When VCr₂AlC₂ (P6₃/mmc, hexagonal) is calculated with r2SCAN meta-GGA, the max. atomic moment is 1.68 μB, the magnetic polarization J is 0.62 T, the magnitude of the spin polarisation P at the Fermi energy is 43 % and the energetic preference for ferromagnetism over the lowest-lying alternative ordering is 7 meV per magnetic atom. When EuTe₂ (europium ditelluride) (I4/mcm, tetragonal) is calculated with r²SCAN+rVV10 (remark: the magnetic order is undecided), the max. atomic moment is 6.86 μB, the magnetic polarization J is 0.00 T, the magnitude of the spin polarisation P at the Fermi energy is 0.0 % and the energetic preference for ferromagnetism over the lowest-lying alternative ordering is -3 meV per magnetic atom. Experimentally, CuMnO2 (C2/m) has an ordered moment of 3.03 μB (for Mn, 4 K, neutron powder diffraction). We ran r²SCAN+U on crednerite (CuMnO₂) and found that its max. atomic moment is 3.39 μB, its magnetic polarization J is 0.00 T and its energetic preference for ferromagnetism over the lowest-lying alternative ordering is -26 meV per magnetic atom. We ran r²SCAN+U on grimaldiite (chromium oxide hydroxide) (R3̄m, rhombohedral) and found that its max. atomic moment is 2.44 μB, its magnetic polarization J is 0.00 T and its energetic preference for ferromagnetism over the lowest-lying alternative ordering is -8 meV per magnetic atom. We ran r2SCAN meta-GGA on NbFe₂B₄ (Immm, orthorhombic) and found that its max. atomic moment is 2.01 μB, its magnetic polarization J is 0.00 T, its magnitude of the spin polarisation P at the Fermi energy is 0.0 % and its energetic preference for ferromagnetism over the lowest-lying alternative ordering is -53 meV per magnetic atom. When YSc₂I₄Br₂ (P3̄m1, trigonal) is calculated with r²SCAN+rVV10 (remark: the magnetic order is undecided), the max. atomic moment is 0.30 μB, the magnetic polarization J is 0.04 T, the magnitude of the spin polarisation P at the Fermi energy is 18 % and the energetic preference for ferromagnetism over the lowest-lying alternative ordering is 0.0 meV per magnetic atom. When ZrTiTc (I4mm, tetragonal) is calculated with r2SCAN meta-GGA (remark: the magnetic order is undecided), the max. atomic moment is 0.40 μB, the magnetic polarization J is 0.00 T, the magnitude of the spin polarisation P at the Fermi energy is 0.0 % and the energetic preference for ferromagnetism over the lowest-lying alternative ordering is -1.8 meV per magnetic atom. When zinc blende manganese selenide (F4̄3m, cubic) is calculated with HSE06 hybrid DFT, the max. atomic moment is 4.40 μB, the magnetic polarization J is 0.00 T and the energetic preference for ferromagnetism over the lowest-lying alternative ordering is -83 meV per magnetic atom. We ran r2SCAN meta-GGA on La₅DyAl₂ (Amm2, orthorhombic) (remark: 4f moments left out; the magnetic order is undecided) and found that its max. atomic moment is 0.06 μB, its magnetic polarization J is 0.02 T, its magnitude of the spin polarisation P at the Fermi energy is 1 % and its energetic preference for ferromagnetism over the lowest-lying alternative ordering is 1 meV per magnetic atom. When NaEuPt₆B₂ (P6/mmm, hexagonal) is calculated with r2SCAN meta-GGA (remark: the magnetic order is undecided), the max. atomic moment is 6.64 μB, the magnetic polarization J is 0.00 T, the magnitude of the spin polarisation P at the Fermi energy is 0.0 % and the energetic preference for ferromagnetism over the lowest-lying alternative ordering is -3 meV per magnetic atom. We ran r2SCAN meta-GGA on Nb2Ni3Ge (P63/mmc) and found that its max. atomic moment is 0.59 μB, its magnetic polarization J is 0.45 T, its magnitude of the spin polarisation P at the Fermi energy is 9 % and its energetic preference for ferromagnetism over the lowest-lying alternative ordering is 32 meV per magnetic atom. When Ba₃Cd (Cmcm, orthorhombic) is calculated with r2SCAN meta-GGA, the max. atomic moment is 0.22 μB, the magnetic polarization J is 0.04 T and the magnitude of the spin polarisation P at the Fermi energy is 27 %. When CaCoN (P4₂/mmc, tetragonal) is calculated with r2SCAN meta-GGA, the max. atomic moment is 1.40 μB, the magnetic polarization J is 0.00 T and the energetic preference for ferromagnetism over the lowest-lying alternative ordering is -241 meV per magnetic atom. We ran DFT (PBE) on TiCu₄In (F4̄3m, cubic) and found that its max. atomic moment is 0.62 μB, its magnetic polarization J is 0.10 T, its magnitude of the spin polarisation P at the Fermi energy is 77 % and its energetic preference for ferromagnetism over the lowest-lying alternative ordering is 1 meV per magnetic atom. We ran r2SCAN meta-GGA on Sc₂Ni₂B₂C₃ (I4/mmm, tetragonal) and found that its max. atomic moment is 0.13 μB, its magnetic polarization J is 0.04 T, its magnitude of the spin polarisation P at the Fermi energy is 22 % and its energetic preference for ferromagnetism over the lowest-lying alternative ordering is 1 meV per magnetic atom. When Li₂MnWO₆ (R3, rhombohedral) is calculated with r²SCAN+U, the max. atomic moment is 2.53 μB, the magnetic polarization J is 0.00 T and the energetic preference for ferromagnetism over the lowest-lying alternative ordering is -2 meV per magnetic atom.